Calculated properties

| compound | space group | expt. | method | result |
|---|---|---|---|---|
| Dy₃BiO₇ (dysprosium bismuth oxide) | Cmcm, orthorhombic | - | DFT-r2SCAN | electron effective mass along a 0.63 m_e; electron effective mass along [010] 0.67 m_e; electron effective mass m_e* along the c direction 0.73 m_e |
| Ba₃ScZn₄ intermetallic | P4/mmm, tetragonal | - | DFT-r2SCAN | ⟨q_Bader⟩(Ba) 1.00 e; ⟨q_Bader⟩(Sc) 1.40 e; ⟨q_Bader⟩(Zn) -1.10 e |
| CaTiF₆ (calcium titanium fluoride) | R3̄, rhombohedral | CaTiF6 (R-3m): volume 16.99 Å³/atom (diffraction) | DFT-r2SCAN | atomic volume 16.5 A^3/atom |
| IrPtIn2 | P4/mmm | - | DFT-r2SCAN | atomic volume 17.2 A^3/atom |
| Zr5Ge3N | P63/mcm | - | DFT-r2SCAN | volume-normalized absorption cross section of a small nanosphere in water (400–700 nm) 11 μm²/μm³; volume-normalized absorption cross section of a small nanosphere in water (700–1350 nm) 5.6 μm²/μm³ |
| SnP₂ (tin phosphide) | Cmmm, orthorhombic | - | DFT-r2SCAN | theoretical SOC-corrected band gap 0.00 eV |
| Ti3Ga2Al | C2/c | - | DFT-r2SCAN | interband part of Im ε(ω) at a photon energy of 3 eV 14; interband part of Im ε(ω) at a photon energy of 5 eV 12 |
| Ba₂CoSbO₆ | I4/mmm, tetragonal | - | r2SCAN+U | magnetic moment per atom 0.00 Bohr magnetons per atom |
| CaY₂Po₄ | P2/m, monoclinic | - | r2SCAN+rVV10 | ⟨q_Bader⟩(Ca) 1.44 e; ⟨q_Bader⟩(Y) 1.80 e; ⟨q_Bader⟩(Po) -1.26 e |
| Sr₂AgZn₅ intermetallic | Cmcm, orthorhombic | - | DFT-r2SCAN | number of electrons in occupied 4d states per Ag atom 9.9; mean energy of the filled silver 4d states measured from the Fermi level -5.05 eV; number of electrons in occupied 3d states per Zn atom 10; mean energy of the filled zinc 3d states measured from the Fermi level -7.37 eV |
| Sr₂MgAg₂Zn intermetallic | Ibam, orthorhombic | - | DFT-r2SCAN | Mg quadrupolar coupling magnitude 1.74 MHz; highest NQR transition frequency for Mg 0.481 MHz; zz component of the Ag electric-field-gradient tensor in its principal axis system 2.52 ×10²¹ V/m²; asymmetry parameter of the electric field gradient at Ag 0.11; zz component of the Zn electric-field-gradient tensor in its principal axis system 0.68 ×10²¹ V/m²; asymmetry parameter of the electric field gradient at Zn 0.04 |
| Sc₂NiSi (scandium nickel silicide) | P2₁/m, monoclinic | - | DFT-r2SCAN | G 56.1 GPa; Young modulus 142 GPa; transverse contraction ratio 0.26; volumetric mass density 4.19 g/cm3; inverse volume compressibility 98.3 GPa; universal anisotropy index A^U 0.84 |
| ZnTe₅ (zinc telluride) | Cmmm, orthorhombic | - | DFT-HSE06 | theoretical VBM–CBM gap 0.00 eV |
| AgHf(BO₃)₂ | C2/c, monoclinic | - | DFT-r2SCAN | volumetric mass density 6.12 g/cm3 |
| Ti₄Ru₃Zn intermetallic | Pmmm, orthorhombic | - | DFT-r2SCAN | interband part of Im ε(ω) at a photon energy of 0.5 eV 17; interband part of Im ε(ω) at a photon energy of 0.75 eV 21; interband part of Im ε(ω) at a photon energy of 1 eV 28; interband part of Im ε(ω) at a photon energy of 1.25 eV 32; interband part of Im ε(ω) at a photon energy of 1.5 eV 37; interband part of Im ε(ω) at a photon energy of 2 eV 31 |
| LaAu4Zn2Al | R-3m | - | DFT-r2SCAN | unscreened free-carrier plasma energy ħω_p 5.57 eV; minimum unscreened ħω_p over polarizations 3.80 eV; lowest plasmon excitation energy 11.84 eV; −ε_1/ε_2 at 633 nm 0.49; percentage of solar radiation absorbed by an opaque slab 30 %; visible light transmission (VLT) through a 10 nm film 23 % |
| Fe₄Ni₁₅Ge (iron nickel germanide) | P4/mmm, tetragonal | - | r2SCAN + SOC | total spin magnetisation (μ₀M_spin) 1.19 T |
| TiSn2O4 | P42/mbc | - | DFT-r2SCAN | E(VB) − E(VB−1) 0.00 eV |
| Mg₂Pt intermetallic | Pnma, orthorhombic | - | DFT-r2SCAN | L* (CIELAB colour) 88; CIE a* -2; CIE b* 11; CIELAB chroma 11 |
| NaLaCu₂P₂ (sodium lanthanum copper phosphide) | P3̄m1, trigonal | - | DFT-r2SCAN | heat of formation -0.83 eV atom⁻¹ |
| Yb2CuGe4O12 | P-1 | - | DFT-r2SCAN | magnetic moment per atom 0.05 Bohr magnetons per atom |
| YTa₂Fe₂ intermetallic | I4/mmm, tetragonal | - | DFT-r2SCAN | average atomic basin volume of yttrium from Bader analysis 15.3 Å^3; average atomic basin volume of tantalum from Bader analysis 18.1 Å^3; average atomic basin volume of iron from Bader analysis 19.0 Å^3 |
| La₂NiCu₂ intermetallic | C2/m, monoclinic | - | DFT-r2SCAN | ⟨q_Bader⟩(La) 1.28 e; ⟨q_Bader⟩(Ni) -0.87 e; ⟨q_Bader⟩(Cu) -0.85 e |
| Pd₉Cu₂In intermetallic | P4/mmm, tetragonal | - | DFT-r2SCAN | volume-normalized absorption cross section of a small nanosphere in water (400–700 nm) 19 μm²/μm³; volume-normalized absorption cross section of a small nanosphere in water (700–1350 nm) 3.8 μm²/μm³ |
| BNH3F3 | Pbca | - | r2SCAN+rVV10 | number of electrons in occupied 2p states per F atom 5.6; normalized first moment of the occupied F 2p projected density of states about the VBM -1.79 eV |
| La₂RuRhP₂O₂ | P4̄m2, tetragonal | - | DFT-r2SCAN | optical reflectivity R at 450 nm 34 %; optical reflectivity R at 550 nm 39 %; optical reflectivity R at 633 nm 39 %; optical reflectivity R at 650 nm 39 % |
| V₁₂AlAs₃ (vanadium aluminum arsenide) | Pmmm, orthorhombic | - | DFT-r2SCAN | unscreened free-carrier plasma energy ħω_p 2.63 eV; minimum unscreened ħω_p over polarizations 2.48 eV; lowest plasmon excitation energy 20.86 eV; percentage of solar radiation absorbed by an opaque slab 38 %; visible light transmission (VLT) through a 10 nm film 14 %; spectral width of the indefinite-permittivity range 0.00 eV |
| Hf₄C₃P | R3̄m, rhombohedral | - | DFT-r2SCAN | unscreened free-carrier plasma energy ħω_p 4.13 eV; minimum unscreened ħω_p over polarizations 1.71 eV; lowest plasmon excitation energy 20.83 eV; percentage of solar radiation absorbed by an opaque slab 52 %; visible light transmission (VLT) through a 10 nm film 35 %; spectral width of the indefinite-permittivity range 0.52 eV |
| Bi₁₇W₃O₃₄ (bismuth tungsten oxide) | P1, triclinic | - | r2SCAN+U | ⟨q_Bader⟩(Bi) 1.93 e; ⟨q_Bader⟩(W) 3.02 e; ⟨q_Bader⟩(O) -1.23 e |
| C₁₅H₁₉N | P1̄, triclinic | - | r2SCAN+rVV10 | E(VB) − E(VB−1) 0.00 eV |
| FeGa₂GeO₆ | C2/c, monoclinic | - | r2SCAN+U | zz component of the Ge electric-field-gradient tensor in its principal axis system -7.32 ×10²¹ V/m²; asymmetry parameter of the electric field gradient at Ge 0.11; Ge quadrupolar coupling magnitude 34.7 MHz; highest NQR transition frequency for Ge 5.78 MHz |
| HfNi₃Ga₂ intermetallic | P6₃/mmc, hexagonal | - | DFT-r2SCAN | ħω_p 4.06 eV; RMS Fermi velocity 3.66 ×10⁵ m/s; figure of merit ρ_0λ 11.9 ×10⁻¹⁶ Ω m²; minimum plasma frequency 3.11 eV; largest principal value of ω_p 4.46 eV; best-axis ρλ 10.6 ×10⁻¹⁶ Ω m² |